Computed values

Task: estimate the MS2 result for Na3VB6O13 (P212121).
Answer: average volume per atom 11 Å³/atom
When it is measured, the volume is 10.77 Å³/atom (273 K, diffraction).

Task: estimate the B3LYP result for Pb3Bi2S6 (Cmcm) (remark: it relaxed far from the starting structure).
Answer: average volume per atom 28 Å³/atom
Experiment gives it a volume of 25.89 Å³/atom (diffraction).

Q: What does r²SCAN+rVV10, corrected for spin-orbit coupling give for AsI3 (R-3)?
A: The enthalpy of formation is -0.2 eV atom⁻¹.
Experiment gives it a formation enthalpy of -14 kcal/mol.

Q: What does vdW-DF2 give for AlScO3 perovskite?
A: The a-axis lattice constant is 5.313 Å, the b is 7.398 Å and the c lattice constant is 5.030 Å.
Experiment gives AlScO3 (Pnma) a = 5.232, b = 7.204, c = 4.937 Å (diffraction, on the paper's own axes).

Q: What does HSE06+D3 give for millerite (NiS) (#160) (remark: D3 may have made this false)?
A: The a-axis lattice constant is 9.712 Å and the c lattice constant is 3.118 Å.
Measurements on it find a = 9.616, c = 3.152 Å (millerite).

Q: What does HSEsol give for EuGe2-type SrGe2?
A: The theoretical E_gap is 0.0 eV.

Task: estimate the CAM-B3LYP result for NaCl-type CsF (geometry: r2SCAN).
Answer: theoretical smallest direct band-gap energy Eg,dir 10.74 eV

Q: What does BLYP give for IrSe2 (Pnma)?
A: The enthalpy of formation is -0.3 eV atom⁻¹.